Computed values

Q: What does r²SCAN give for KEuPSe4 (P2_1/m, #11)?
A: The formation enthalpy is -1.16 eV atom⁻¹.

Experiment gives ZnSe (F-43m) a band gap of 2.82 eV.
Task: estimate the evGW0 result for zinc monoselenide (structure from r2SCAN relaxation).
Answer: calculated bandgap 2.93 eV

As measured, CuS (P63/mmc) has a volume of 16.97 Å³/atom (diffraction).
Task: estimate the r2SCAN+D4 result for hexagonal copper(II) sulphide.
Answer: atomic volume 16.5 A^3/atom

When PtSb2 (Pa-3) is measured, a = 6.43 Å (powder X-ray diffraction with silicon standard).
Q: What does r2SCAN-L give for pyrite-type platinum diantimonide (Pa-3, #205)?
A: The lattice parameter a is 6.548 Å.

In experiments on Lu5Ge3 (P63/mcm), a = 8.24, c = 6.17 Å (hexagonal).
Q: What does HSEsol give for Lu5Ge3 (P63/mcm)?
A: The lattice parameter a is 8.220 Å and the lattice parameter c is 6.159 Å.

Experimentally, HgTe (F-43m) has a formation enthalpy of -7.6 kcal/mol (298 K).
Q: What does r2SCANh give for cubic mercury(II) telluride (F-43m, #216)?
A: The formation enthalpy is -0.24 eV atom⁻¹.

In the lab, CdS (P63mc) shows a band gap of 2.42 eV (bulk).
Q: What does r2SCANh give for wurtzite cadmium monosulfide (P6_3mc, #186)?
A: The calculated min. direct gap is 2.22 eV.

When EuB6 (Pm-3m) is measured, the C44 is 60 GPa (single crystal, 200 K, ultrasonic).
Q: What does r2SCAN0 give for europium hexaboride (Pm-3m, #221)?
A: The second-order elastic constant C33 is 456 GPa, the second-order elastic constant C44 is 81.5 GPa and the second-order elastic constant C66 is 81.5 GPa.

Experiment gives AuSn4 (η, Aea2) a formation enthalpy of -38.7 kJ/mol (273 K).
Q: What does GGA-PBE give for eta-AuSn4 (Ccce, #68)?
A: The formation enthalpy is -0.07 eV atom⁻¹.

As measured, Bi2O3 (P21/c) has a formation enthalpy of -573.9 kJ/mol, or -1.19 eV/atom.
Q: What does MS2 give for monoclinic bismuth sesquioxide?
A: The formation enthalpy is -1.20 eV atom⁻¹.

Q: What does QSGW with the vertex give for layered lithium cobalt dioxide (R-3m, #166) (at the r2SCAN+U geometry)?
A: The calculated min. direct gap is 3.50 eV.

As measured, Ti (P63/mmc) has a shear modulus of 44.8 GPa (polycrystal, 298 K), a Young's modulus of 117 GPa (hcp), a Poisson's ratio of 0.322 (300 K), a C11 of 162 GPa (hcp alpha, single crystal, ultrasonic), a C12 of 92 GPa (hcp, single crystal, 298 K) and a C13 of 66 GPa (single crystal).
Task: estimate the revPBE+D3 result for alpha-titanium (P6_3/mmc, #194).
Answer: effective isotropic shear modulus μ 52.0 GPa, tensile modulus (isotropic) 137 GPa, isotropic transverse contraction ratio 0.316, second-order elastic constant C11 196 GPa, second-order elastic constant C12 90.3 GPa and second-order elastic constant C13 82.7 GPa

Measurements on YFe3 (R-3m) find a saturation moment per atom of 1.25 μB.
Q: What does HSE06 give for the Y-Fe compound YFe3 (R-3m, #166)?
A: The magnetization M is 1.86 Bohr magnetons per atom.

Q: What does vdW-DF2 give for LaAu2Ge2 (lanthanum gold germanide) (I4/mmm, #139)?
A: The atomic volume is 24.3 A^3/atom.

Task: estimate the CAM-B3LYP result for sulvanite-type copper niobium sulfide (structure from r2SCAN relaxation).
Answer: calculated bandgap 5.41 eV

Experimentally, K (Im-3m) has a volume of 75.62 Å³/atom (diffraction).
Q: What does optB88-vdW give for body-centered cubic elemental potassium?
A: The atomic volume is 68.8 A^3/atom.

Task: estimate the SCAN result for W10O29 (P2/m).
Answer: magnetization M 0.00 Bohr magnetons per atom

Task: estimate the optB88-vdW result for hexagonal iron monogermanide.
Answer: formation enthalpy -0.09 eV atom⁻¹

Experiment gives Ni2SiO4 (Pnma) an ordered moment of 2.03 μB (for Ni, 2 K, neutron powder diffraction).
Q: What does GGA-PBE give for dinickel orthosilicate spinel?
A: The Ni spin moment is 1.56 μB.

In the lab, CuAl2O4 (Fd-3m) shows a = 8.09 Å (H1_1 (spinel type), diffraction).
Q: What does AM05 give for CuAl2O4 (Fd-3m)?
A: The lattice parameter a is 8.088 Å.

When Pb2NbO2(SeO3)2Cl (monoclinic) is measured, the band gap is 3.67 eV.
Q: What does G0W0@PBE give for Pb2NbO2(SeO3)2Cl (P2_1, #4) (structure from r2SCAN relaxation)?
A: The calculated bandgap is 4.31 eV.

In experiments on Ge (Fd-3m), the zone-centre TO phonon is 303 cm⁻¹ (table mostly at 300 K) and the zone-centre LO phonon is 304 cm⁻¹ (diamond).
Task: estimate the rVV10 result for diamond-cubic Ge (Fd-3m).
Answer: zone-center TO phonon frequency 262 cm^-1 and long-wavelength LO phonon frequency ωLO 262 cm^-1

In the lab, Ag7AsS6 (P213) shows a = 10.475 Å (diffraction).
Q: What does r²SCAN give for argyrodite-type Ag7AsS6?
A: The lattice parameter a is 10.515 Å.

Q: What does r2SCAN+rVV10 give for GdAgGe (P-62m)?
A: The cohesive energy (Ec) is 4.53 eV atom⁻¹.